Calculated properties

C<sub>6</sub>H<sub>8</sub>F<sub>12</sub>N<sub>4</sub>Ta<sub>2</sub> (No. 14); r2SCAN+rVV10; atomic volume 10.9 Å^3/atom; vs experiment: volume 11.67 Å³/atom (223 K, diffraction)
ZrRhPdIn (No. 216); DFT-r2SCAN; Bader volume averaged over Zr sites 13.3 Å³; Bader volume averaged over Rh sites 20.4 Å³; Bader volume averaged over Pd sites 19.2 Å³; Bader volume averaged over In sites 16.8 Å³
ScMnCoB<sub>2</sub> (No. 119); DFT-r2SCAN; perceptual lightness L* 79; color coordinate a* -2; CIE b* 2; C* 3
HfTiCN (No. 160); DFT-r2SCAN; wavelength of the reflectance dip 570 nm; R at the reflectance dip 22 %